| formula | symmetry | observed | method | average volume per atom [A^3/atom] |
|---|---|---|---|---|
| thortveitite-type In2Si2O7 | - | volume 11.89 Å³/atom (300 K, diffraction) | r2SCAN+rVV10 | 11.9 |
| Zn2Al2SbN5 | C2 | - | r2SCAN | 11.8 |
| cesium calcium lutetium fluoride CsCaLuF6 | No. 216 | - | r2SCAN+rVV10 | 18.9 |
| sodium thallium iridium fluoride Na2TlIrF6 | No. 146 | - | r2SCAN | 14.7 |